tetragonal Li5Ni2O2F5 (I4/mmm, no. 139) | r2SCAN+U | volume: 8.5 Å³/atom
BiMn6O8(PO4) (F-43m) | DFT (r2SCAN) | volume: 11.3 Å³/atom
LaPdAuInSb (P4/nmm) | DFT (r2SCAN) | volume: 23.4 Å³/atom
Li2TeO3 (Cc) | r2SCANh | volume: 12.5 Å³/atom; vs experiment: Li2TeO3 (C2/m): volume = 27.53 Å³/atom (diffraction)